Computed values

According to AM05, NbNi2 (space group P6/mmm) has a formation enthalpy of -0.16 eV/atom.

At the DFT-LDA level, PtGe2 (space group Fm-3m) shows a formation enthalpy of -0.35 eV/atom.

According to HISS, Mn2Ge (space group P63/mmc) (shear strain of +4.5% between the [0001] and [11-20] directions) has a magnetic moment per atom of 2.95 Bohr magnetons per atom.

According to PBEsol on HSE06 bands+SOC, GaBP2 (space group R3m) (+1% biaxial strain in the (10-10) plane) (remark: doubtful) has a hole mobility μh normal to the plane of strain at 300 K of 1183 cm² V⁻¹ s⁻¹.

According to DFT (PBEsol), AcCuOTe (space group P4/nmm) (+1% biaxial strain parallel to (001)) has a lowest zone-center optical phonon frequency (negative if imaginary) of -25.85 cm-1.

At the HSE06 hybrid DFT level, TaO (space group R-3m) (at 8 GPa) shows an atomic volume of 10.6 Å^3/atom. In the lab, TaO (Fm-3m) at ambient pressure shows a volume of 10.50 Å³/atom (diffraction).

According to SevenNet-0 (machine-learned potential), MnNi3Ga2 (space group P-3m1) has an atomic volume of 12.2 Å^3/atom.

According to rVV10, SnF3 (space group C2/m) has a N(E) within ~0.2 eV of EF of 0.046 states/eV per atom.